Simulation summary

| Crystal | Symmetry | System | Method | Remark | Result | expt. |
|---|---|---|---|---|---|---|
| Sr2Pt3Zn6 | No. 189 | (10-10) surface plane, 20.0 Å film | SG4 | - | DOS near E_F (about ±0.2 eV) 0.379 states/eV per atom | - |
| GdLa2O3 | No. 164 | (10-10) surface plane, 12.2 Å film | DFT-PBEsol | - | total magnetic moment per atom 1.16 Bohr magnetons per atom | - |
| K3N | No. 193 | - | vdW-DF-C09 | - | DOS near E_F (about ±0.4 eV) 0.765 states/eV per atom | - |
| RuAl2 | No. 139 | - | revTPSS | - | calculated band gap 0.00 eV | RuAl2 (Fddd): band gap 0.3 eV (polycrystal, 95% dense, Arrhenius fit of resistivity above 500 K) |
| Nb5Mo4Co | No. 123 | (110) surface plane, 4.5 Å film | DFT-HSE06 | - | work function Φ 4.43 eV | - |
| NbNi2 | No. 139 | (001) surface plane, 3.9 Å film | DFT-HSE06 | doubtful: it includes the strain energy of another functional's geometry | E_surf 2.61 J/m^2 | - |
| Zn2HgO3 | No. 12 | - | DFT-PBEsol | - | incompressibility 140 GPa | - |
| In3Se4 | R-3m | Fe substituting for In (3-fold site), 1 in 12 | r2SCAN+D3(BJ) | - | unit-cell edge length a 3.979 angstrom; lattice constant c 37.98 angstrom; atomic volume change ΔΩ/Ω_0 -1.608 % | - |
| ordered In0.75Ga0.25Se0.75S0.25 | - | Pb-on-Ga substitution (Pb_Ga) in a sheet, 1 in 4 | r2SCAN+rVV10 | - | work function Φ 5.09 eV | - |
| Mg6GaO8 | No. 225 | neutral interstitial Mg (Mg_i), 30-atom cell, from the pure elements | vdW-DF-C09 | doubtful: it includes the strain energy of another functional's geometry | formation energy -8.30 eV | - |
| YSc2N3 | No. 129 | (100) surface plane, 6.5 Å film | MS-PBEl | doubtful: it includes the strain energy of another functional's geometry | E_surf 2.21 J/m^2 | - |
| TiTaIr2 | P4/mmm | Nb substituting for Ta, 1 in 8 | MACE-MPA-0 (machine-learned potential) | - | energy of substitution 0.05 eV | - |
| Sr3YIr8 | No. 8 | neutral interstitial He (He_i), 36-atom cell, from the pure elements | DFT-r2SCAN | - | formation energy 2.51 eV | - |
| UWB4 | No. 65 | - | DFT-r2SCAN | - | DOS near E_F (about ±0.4 eV) 0.486 states/eV per atom; degree of spin polarisation around E_F 28.06 % | - |
| Cu3GaAl2Se6 | C2 | P substituting for Se (site 4 of 6), 1 in 12 | DFT-HSE06 | doubtful: it includes the strain energy of another functional's geometry | energy of substitution 1.72 eV | - |
| 3R-YCuO2 | - | Rh-on-Cu substitution (Rh_Cu), 25% Rh | DFT-r2SCAN | - | calculated HOMO-LUMO gap 0.326 eV | - |
| Zn3Ga2Ge3N8 | P-4 | neutral Ge vacancy (site 2 of 2), 32-atom cell, from the pure elements | DFT-r2SCAN | - | formation energy 7.51 eV | - |
| Zr3TaTe8 | No. 166 | - | r2SCAN+D3(BJ) | - | unit-cell edge length a 7.787 angstrom; lattice constant c 21.01 angstrom; density 6.662 g/cc; mean nearest-neighbour distance 2.850 angstrom; average interlayer distance d 7.004 angstrom | - |
| RhCu5 | No. 65 | (100) surface plane, 7.3 Å film | DFT-PBEsol | - | E_surf 2.00 J/m^2 | - |
| Cd8MgSnS2Te4Se4 | No. 10 | - | DFT-r2SCAN | - | heat of formation -0.58 eV per atom | - |
| Ca4Mg | I4/m | - | r2SCAN+rVV10 | - | DOS near E_F (about ±0.2 eV) 1.076 states/eV per atom | - |
| B1 ThC | - | (001) surface plane, 10.6 Å film | DFT-r2SCAN | - | mean nearest-neighbour distance 2.457 angstrom; film thickness measured between the outermost atomic centers 7.953 angstrom; min. internuclear distance 2.444 angstrom | - |
| CaO | - | H-on-O substitution (H_O), 1 in 27 | DFT-r2SCAN | - | unit-cell edge length a 4.798 angstrom; average bond length at the dopant site (6 nearest neighbors) 2.497 angstrom; atomic volume change ΔΩ/Ω_0 0.211 % | - |
| Sb12Se2Te21 | No. 146 | middle pair | MACE-MPA-0+D3(BJ) (machine-learned potential) | doubtful: the cell's symmetry or starting geometry may have kept it from a lower structure | pair interaction energy E_int (negative values indicate attraction) -0.123 eV | - |